First-principles data

TaCu3 [Pm-3m], on the lattice of TaCo3; PBEsol (remark: without LO-TO splitting); top zone-centre optical mode 256 cm⁻¹
MnSeTe [No. 156]; PBEsol+DMFT; maximum long-time d-shell magnetic moment in the paramagnetic phase 3.269 μ_B; maximum equal-time d-shell moment 3.484 μ_B
ZrAuAl [No. 194], +1.5% [11-20] uniaxial strain; r²SCAN; lowest optical phonon frequency at Γ (imaginary shown as negative) -94.39 cm⁻¹
VMo2W3 [No. 123], with the lattice vectors of VNb2W3; HSE06; calculated VBM–CBM gap 0.00 eV
SbNbO4 [No. 36], (001) in-plane biaxial strain of -1.6%; HSE06 (remark: without LO-TO splitting); top zone-centre optical mode 925 cm⁻¹
YPd5Ga [No. 123]; PBEsol; ΔE_f -0.70 eV/atom
Nb2VZn [P4/mmm]; PET-OMat-S (machine-learned potential); G_VRH 39.52 GPa; VRH Young's modulus 108.8 GPa; elastic stiffness coefficient c11 216.8 GPa; elastic stiffness coefficient c12 134.7 GPa; elastic stiffness coefficient c13 119.0 GPa; elastic stiffness coefficient c33 168.9 GPa
MgVPO2F8 [No. 8]; PET-OMat-S+D3(BJ) (machine-learned potential); volume per atom 14.0 Å^3/atom
beta-TiCu3, uniaxial strain ∥ [100]: -1.5%, transverse dimensions constant; r²SCAN; average nearest-neighbor distance 2.515 Å; min. Ti–1NN distance 2.554 Å; first-shell Ti bond distance (max.) 2.695 Å
Ba2HfZrO6 [No. 225], biaxially strained by -3% in the (001) plane, cell otherwise fixed; HSE06; calculated min. direct gap 4.972 eV; E_strained − E_unstrained 39.65 meV per atom; mean biaxial stress (tension positive) -15.30 GPa
NbVFe [No. 74], (010) in-plane biaxial strain of +1.2%; r²SCAN (remark: without LO-TO splitting); top zone-centre optical mode 378 cm⁻¹
LuAgSSe [No. 166], (11-20) in-plane biaxial strain of +3%; r²SCAN; c-axis lattice parameter 34.35 Å; density ρ 7.146 g/cm^3; average nearest-neighbor distance 2.675 Å; min. Se–1NN distance 2.733 Å; first-shell Se bond distance (max.) 3.265 Å; strain component in the direction normal to (11-20) -4.000 %
Mg2Hg2S3Se [No. 156], with the lattice vectors of Mg2Cd2S3Se; PBEsol; calculated VBM–CBM gap 0.29 eV
Li2HgGeTe4 [No. 121]; PBEsol; hole effective mass m_h* harmonically averaged over directions 0.211 m0; G_VRH 9.03 GPa; VRH Young's modulus 24.52 GPa; elastic stiffness coefficient c11 41.65 GPa; elastic stiffness coefficient c12 28.66 GPa
Pb3S2BrCl [No. 8]; AM05; hole effective mass m_h* harmonically averaged over directions 0.377 m0
Rb3SeO4H [No. 215], with the lattice vectors of Cs3SeO4H; SG4; static relative permittivity 12.2
Cs2SrRuO6 [No. 225]; LDA; G_VRH 44.09 GPa; VRH Young's modulus 113.6 GPa; elastic stiffness coefficient c11 178.7 GPa; elastic stiffness coefficient c12 44.60 GPa; elastic stiffness coefficient c44 33.10 GPa
6H-SiC [No. 186], (0001) in-plane biaxial strain of +0.8%; WC; E_strained − E_unstrained 2.363 meV per atom; mean biaxial stress (tension positive) 4.613 GPa
stannite Cu2HgSnS4, -2% [110] uniaxial strain; PET-OMat-S (machine-learned potential); E_strained − E_unstrained 1.951 meV per atom; uniaxial stress (tension positive) -1.446 GPa
Ag2PbSnCl6 [No. 146]; r²SCAN+SOC; volume per atom 28.1 Å^3/atom
K2TlTaSe4 [No. 121]; r²SCAN+D3(BJ)-ATM; ΔE_f -1.12 eV/atom
Mg2Nb2IBr7 [Cm]; HSE06+D3(BJ); ΔE_f -1.26 eV/atom
Ta5Pd2 [No. 139], biaxially strained by +2.4% in the (001) plane, cell otherwise fixed; MACE-MPA-0 (machine-learned potential); lowest optical phonon frequency at Γ (imaginary shown as negative) 52.21 cm⁻¹
Ba3Sb2S4Te2 [R-3m]; rVV10 (remark: without LO-TO splitting); top zone-centre optical mode 247 cm⁻¹
CsZn4BiAs2 [No. 123], +2% [001] uniaxial strain; PBEsol; lowest optical phonon frequency at Γ (imaginary shown as negative) -33.06 cm⁻¹
LuInSe2 [No. 38]; PBEsol; G_VRH 36.77 GPa; VRH Young's modulus 92.33 GPa; ν_VRH 0.255; polycrystalline P-wave velocity 3.693 km/s; polycrystalline shear wave velocity 2.117 km/s; θ_D from elastic constants 247.4 K
MgIr2ZnGa2 [No. 164]; HSE06 (remark: without LO-TO splitting); top zone-centre optical mode 318 cm⁻¹
Cd2Zn2S3Se [No. 35]; r²SCAN; volume per atom 23.1 Å^3/atom
L12 TiPd3; r²SCAN; a-axis lattice constant 3.893 Å; density ρ 10.33 g/cm^3; average nearest-neighbor distance 2.753 Å [experiment: a = 3.82 Å (diffraction)]
TiAl [No. 8]; r²SCAN+rVV10; calculated VBM–CBM gap 0.00 eV [experiment: TiAl (phase not stated): band gap 0 eV (metallic, no gap)]
WMo2 [No. 123]; PBEsol; 300 K lattice-scattering resistivity in the basal plane 5.966 μΩ cm; phonon-induced electrical resistivity in the c direction at 300 K 6.325 μΩ cm; electron-phonon coupling constant λ 0.377; electron mean free path at 300 K 12.77 nm
CaZr2Ru2 [I4/mmm]; PET-OMat-S (machine-learned potential); elastic stiffness coefficient c44 22.88 GPa; ν_VRH 0.366; polycrystalline P-wave velocity 4.639 km/s; polycrystalline shear wave velocity 2.133 km/s; θ_D from elastic constants 254.2 K